According to B3LYP, chalcopyrite CdSnP$_2$ has a theoretical VBM–CBM gap of 1.09 eV. As measured, CdSnP2 (I-42d) has a band gap of 1.17 eV. According to r2SCAN+D4, D022 VNi$_3$ has a cell parameter a of 3.481 angstrom and a c of 7.112 angstrom. As measured, it has a = 3.55 Å (TiAl3 type (DO22)). According to r2SCAN0, FeSi-type OsSi (P213) (on the r2SCAN structure) has a theoretical VBM–CBM gap of 1.91 eV. When OsSi (P213) is measured, the band gap is 0.34 eV (cubic FeSi type, 300 K). According to AM05, α-LiBO$_2$ has a cell parameter a of 5.682 angstrom, a cell parameter along the b axis of 4.371 angstrom, a c of 6.667 angstrom and a unit cell parameter beta of 109.55 °. In experiments on it, a = 5.853, b = 4.346 Å (monoclinic, infinite BO2 chains, single crystal, P2_1/c setting, single-crystal XRD, on the paper's own axes). According to AM05, half-Heusler TiCoSb has an elastic stiffness constant C$_{33}$ of 288 GPa, an elastic stiffness constant C$_{44}$ of 73.8 GPa and an elastic stiffness constant C$_{66}$ of 73.8 GPa. At the RPBE level, hexagonal CsMnBr$_3$ (P6$_3$/mmc) shows an atomic volume of 39.2 Å³ per atom. In the lab, it shows a volume of 32.76 Å³/atom (diffraction). According to HSE06+D3, cubic BaF2 (Fm-3m) has a zone-center TO phonon frequency of 186 cm^-1. As measured, it has a zone-centre TO phonon of 184 cm⁻¹ (fluorite, 298 K). At the r²SCAN level, rhombohedral Sm shows an atomic volume of 34.5 Å³ per atom. Experiment gives it a volume of 33.12 Å³/atom (diffraction). According to B3LYP, cubic Ni$_2$ZrAl (Fm-3m) has a total magnetic moment per atom of 0.00 μB per atom. According to optB86b-vdW, Cs2SO4 (Pnma) has a cell parameter a of 8.223 angstrom, a cell parameter along the b axis of 6.218 angstrom and a c of 10.887 angstrom. Measurements on it find a = 6.26 Å (oP28, on the paper's own axes). According to r²SCAN, orthorhombic CaTaO$_2$N (Pmc2$_1$) has an atomic volume of 12.3 Å³ per atom. According to MS2, zinc blende MgS has a cell parameter a of 5.646 angstrom. In the lab, it shows a = 5.62 Å (zincblende). At the HSEsol level, hexagonal Bi$_2$Ge$_3$O$_9$ (P6$_3$/m) shows an elastic stiffness constant C$_{33}$ of 75.4 GPa, an elastic stiffness constant C$_{44}$ of 30.2 GPa and an elastic stiffness constant C$_{66}$ of 48.1 GPa. According to PBE+D3, orthorhombic KNb$_3$O$_8$ (Cmcm) has an atomic volume of 15.2 Å³ per atom. In the lab, KNb3O8 (Cmcm) shows a volume of 14.91 Å³/atom (diffraction). At the HSE06 level, rhombohedral CrF$_3$ (R-3c) shows a Cr spin moment of 2.42 μ_B. Experimentally, CrF3 (R-3c) has an ordered moment of 3 μB (for Cr, 4.2 K). At the r2SCAN+D4 level, galena (PbS) (Fm-3m) (remark: without LO-TO splitting) shows an ω$_{max}$(Γ) of 52 cm^-1. Experiment gives PbS (Fm-3m) a highest zone-centre phonon of 65.04 cm⁻¹ (300 K, zone-centre TO phonon).